* PtSeS (space group P3m1, no. 156): r²SCAN+rVV10 formation energy from the elements -0.43 eV/atom
* platinum indium germanide Pt3InGe5 (space group Imm2, no. 44): r2SCAN modulus of rigidity 27 GPa, tensile modulus 75 GPa
* potassium tin chloride KSnCl3 (space group P212121, no. 19): r²SCAN+rVV10 crystal density 3.09 g/cm^3, energy relative to competing phases -3 meV atom⁻¹, cohesive energy of the solid 3.34 eV/atom
* LiGeO2F (space group Pm, no. 6): r²SCAN+rVV10 formation energy from the elements -2.37 eV/atom
* Mo2IrPt intermetallic (space group Pmma, no. 51): r2SCAN V/N 14.9 Å³/atom
* GeSi2O6 (space group Pnma, no. 62): r²SCAN+rVV10 calculated bandgap energy 4.73 eV
* ReB2-type MnB2: r2SCAN formation energy from the elements -0.23 eV/atom; vs experiment: MnB2 (P6/mmm): formation enthalpy -63.4 kJ/mol (at 298 K, by high-temperature solution calorimetry)
* K3TlNbO3F3 (space group I4mm): r²SCAN+rVV10 V/N 17.2 Å³/atom
* protactinium vanadium oxide PaVO5 (space group Pbcm, no. 57): PBEsol crystal density 6.46 g/cm^3, energy relative to competing phases -20 meV atom⁻¹
* copper platinum tin telluride CuPt7Sn8Te8 (space group P1, no. 1), (001) surface plane: RPBE oxygen adsorption energy calculated with the RPBE functional 0.66 eV, energy of adsorption of CO (GGA-RPBE) -0.60 eV, ΔE(*O) − ΔE(*CO) (GGA-RPBE) 1.26 eV
* GeMo7Si16O48 (space group P2): r²SCAN+U V/N 11.8 Å³/atom
* ordered Mg0.8Zn0.2O (space group C2/m, no. 12): r²SCAN+rVV10 crystal density 4.33 g/cm^3, energy relative to competing phases 14 meV atom⁻¹, cohesive energy of the solid 5.06 eV/atom